Within r²SCAN, Zr$_3$RhPt$_2$ZnIn$_2$ in No. 38 is found to have a reflectivity at 450 nm of 53 %, a reflectivity at 550 nm of 53 %, a reflectivity at 633 nm of 52 % and a reflectivity at 650 nm of 51 %.
Within r2SCAN+rVV10 shifted to the HSE06 gap, Al7Te10 in R32 is found to have a refractive index at 589 nm (E ⊥ c) of 2.94 and a refractive index along the c axis at 589 nm of 2.97.
Sr$_2$LaIr$_9$ in No. 166 was studied in r²SCAN, where its computed E$_g$ equals 0.00 eV.
Experimentally, AgIn5Se8 (P-42m) has a band gap of 1.1 eV (polycrystal, UV-vis absorption edge). AgIn$_5$Se$_8$ in No. 5 was studied in r2SCAN+rVV10, where its computed E$_g$ equals 0.57 eV.